DFT results

Calculations on La$_3$ThSi$_8$ (P6/mmm) with r2SCAN yield a bulk modulus of 89 GPa. With r2SCAN+rVV10, we obtain for Pt3Te4 (P-3m1) a bulk modulus of 55 GPa. Calculations on Li$_4$ON$_2$ (Imm2) with PBEsol yield a bulk modulus of 43 GPa. With r2SCAN+rVV10, we obtain for InMo$_3$Te$_3$ (P6$_3$/m) a bulk modulus of 42 GPa. Calculations on Ta$_2$VWSe$_6$ (P6$_3$22) with r2SCAN yield a bulk modulus of 76 GPa. With r2SCAN, we obtain for triclinic Mg$_2$B$_2$O$_5$ a bulk modulus of 129 GPa. In experiments on MnTiO3 (R3c), the bulk modulus is 179 GPa (powder, 300 K, X-ray diffraction in a diamond anvil cell). With r2SCAN+U, we obtain for MnTiO3 (R3c) a bulk modulus of 171 GPa. With r2SCAN+rVV10, we obtain for ZnSb$_2$O$_4$ (P4$_2$/mbc) a bulk modulus of 59 GPa. Calculations on WC-type ZrTe with r2SCAN+rVV10 yield a bulk modulus of 104 GPa. With r2SCAN, we obtain for Sr$_3$Ti$_3$O$_8$ (Pmmm) a bulk modulus of 162 GPa. Calculations on KCo$_2$Ge$_2$ (I4/mmm) with r2SCAN yield a bulk modulus of 17 GPa. With PBEsol, we obtain for KSrIrWO$_6$ (F$\bar{4}$3m) a bulk modulus of 203 GPa. With r2SCAN+rVV10, we obtain for RbPrZnS3 (Pnma) a bulk modulus of 43 GPa. Calculations on ReOs$_3$Si$_4$ (R3) with r2SCAN yield a bulk modulus of 235 GPa. Calculations on ScInSe2 (R-3m) with r2SCAN+rVV10 yield a bulk modulus of 48 GPa. Calculations on BaMoO3 (P4/mmm) with r2SCAN+U yield a bulk modulus of 173 GPa. Calculations on LuScIr$_2$ (Fm$\bar{3}$m) with r2SCAN yield a bulk modulus of 170 GPa. Calculations on LuCuO3 (Pbcm) with r2SCAN+U+rVV10 yield a bulk modulus of 158 GPa. Calculations on Cs$_2$MgCl$_4$ (Fd$\bar{3}$m) with r2SCAN yield a bulk modulus of 18 GPa. With r2SCAN, we obtain for TaW$_2$ (P$\bar{3}$m1) a bulk modulus of 280 GPa. With r2SCAN+rVV10, we obtain for Rb$_2$Ce$_2$S$_5$ (Cmce) a bulk modulus of 46 GPa. Calculations on Sc5As4Se (Immm) with r2SCAN yield a bulk modulus of 91 GPa. With r2SCAN+rVV10, we obtain for LiGeS$_2$ (R$\bar{3}$m) a bulk modulus of 62 GPa. Calculations on Nb3Re2N4 (P63/mmc) with r2SCAN yield a bulk modulus of 359 GPa.